According to CHGNet 0.3.0 (machine-learned potential), CaCu5-type Cu5La has a volume of 15.8 Å³/atom.
At the PET-OMat-S (machine-learned potential) level, Sn2Mn3V3 (P-6m2) (ε_biax = +1.6% in the (0001) plane) shows an energy relative to the unstrained cell of 4.305 meV/atom and a mean in-plane stress, positive in tension of 2.890 GPa.
According to PET-OMAD-S (machine-learned potential), In3GaSb4 (P-43m) (remark: without LO-TO splitting) has a highest zone-center phonon frequency of 191 cm-1.
At the PET-MAD-S 1.6 (machine-learned potential) level, Ga2AsCl (Pmn2_1) shows a lowest optical phonon at the zone centre (negative if imaginary) of 46.16 cm⁻¹.
According to r2SCAN meta-GGA, AlSc2YN4 (C2/m) (remark: doubtful: it includes the strain energy of another functional's geometry) has a formation energy of -1.80 eV/atom.
According to DFT (PBEsol), Co8Si3Ge (Pm) (spins ferromagnetic) has a net magnetic moment of 0.17 μB/atom.
At the DFT (PBEsol) level, AlPtMo6 (Pm-3) shows a volume of 15.1 Å³/atom.
At the AM05 level, fcc magnesium metal shows a volume of 22.6 Å³/atom. As measured, Mg (P63/mmc) has a volume of 23.24 Å³/atom (diffraction).
According to r2SCAN meta-GGA, NiMnSb (F-43m) (in the MnPtSb lattice) (remark: without LO-TO splitting) has a highest zone-center phonon frequency of 162 cm-1.
At the rigid-ion Morse (force field) level, K2NiF4-type ZrSr2O4 shows a volume of 15.8 Å³/atom.
According to SevenNet-0+D3(BJ) (machine-learned potential), tetradymite-type Sb2SeTe2 (R-3m) (under uniaxial strain of +1.5% in the [11-20] direction) (remark: without LO-TO splitting) has a highest zone-center phonon frequency of 175 cm-1. Experiment gives unstrained Sb2SeTe2 (rhombohedral tetradymite-type, R-3m) a highest zone-centre phonon of 168 cm⁻¹ (300 K, polarised micro-Raman).
At the MS2 level, Tl2Ga2Se3Te (P3m1) shows a calculated band gap of 0.00 eV.
According to SevenNet-0 (machine-learned potential), copper indium diselenide (P6_3/mmc) (remark: without LO-TO splitting) has a highest zone-center phonon frequency of 324 cm-1. Measurements on CuInSe2 (I-42d) find a highest zone-centre phonon of 212 cm⁻¹ (unpolarised far-infrared reflectivity).
According to HSE06@PBE, YMgKN2 (P-4m2) (pressurized to 2 GPa) has a calculated smallest direct gap of 2.774 eV.
According to DFT-LDA, SnMg3O (Pm-3m) has a formation energy of -1.25 eV/atom.
According to DFT (PBEsol), CoFe3Li4O8 (R-3m) has a spin polarisation near the Fermi level of 0.81 % and a largest spin moment on one atom of 3.577 μB.
According to rev-vdW-DF2, InBNAs (P3m1) has a density of states within about 0.2 eV of the Fermi level of 0.275 states/eV per atom.
At the PW91 level, Ti3SrBa2O9 (Cmmm) (pressurized to 20 GPa) (remark: doubtful) shows a hole mass (harmonic mean over directions) of 1.080 m_e.
According to DFT (PBEsol), SnSi4C5 (Cm) (-0.5% uniaxial strain along [010]) has a longest distance from C to its first shell of neighbours of 2.152 Å and a mean transverse strain of 0.089 %.
At the DFT-LDA level, SnGe3Se4 (Pm) (+1.5% uniaxial strain along [010]) shows an energy relative to the unstrained cell of 0.975 meV/atom and a uniaxial stress, positive in tension of 0.978 GPa.
According to rev-vdW-DF2, HfZrO4 (P-4m2) has a calculated band gap of 4.25 eV.
According to r2SCAN meta-GGA, W4HfC5 (R-3m) (remark: doubtful: it includes the strain energy of another functional's geometry) has a formation energy of -0.06 eV/atom.
At the DFT (PBEsol) level, CaLiSb (P4/nmm) (ε_biax = +1% in the (001) plane) (remark: without LO-TO splitting) shows a highest zone-center phonon frequency of 376 cm-1.
According to DFT-LDA, MoWS2Se2 (Pm) has a hole mass (harmonic mean over directions) of 0.801 m_e.
According to MACE-MPA-0 (machine-learned potential), Zn2SrBaGe2 (P-6m2) has an elastic constant C44 of 23.14 GPa.
According to GFN1-xTB (tight binding), Ti3HfO8 (C222) (+2.4% uniaxial deformation along [010], cell otherwise fixed) (remark: doubtful) has a mean electron effective mass of 1.26 m_e.
At the DFT-LDA level, Al2B4N3As3 (Amm2) (on the lattice of Al2B4N3P3) shows a calculated band gap of 0.37 eV.
At the PET-OMAD-S (machine-learned potential) level, In2Ba (P4/nmm) (-4.5% uniaxial deformation along [110], cell otherwise fixed) shows an energy relative to the unstrained cell of 12.38 meV/atom and a uniaxial stress, positive in tension of -2.872 GPa.
According to DFT (PBE), GaAlBAs3 (P3m1) (+1.6% biaxial strain in the (0001) plane) has an energy relative to the unstrained cell of 5.055 meV/atom and a mean in-plane stress, positive in tension of 2.420 GPa.
At the DFT (PBEsol) level, In (Im-3m) (at 1 GPa) shows a calculated band gap of 0.00 eV. Experimentally, In (I4/mmm) at ambient pressure has a band gap of 0 eV (a metal, no gap).
At the DFT-LDA level, Al8YCs (C2/m) shows a density of states within about 0.2 eV of the Fermi level of 0.258 states/eV per atom.
According to DFT (PBEsol), VGaCu2Se4 (I-4) (remark: doubtful: the gap is so narrow that the bands may be inverted) has a mean electron effective mass of 1.38 m_e.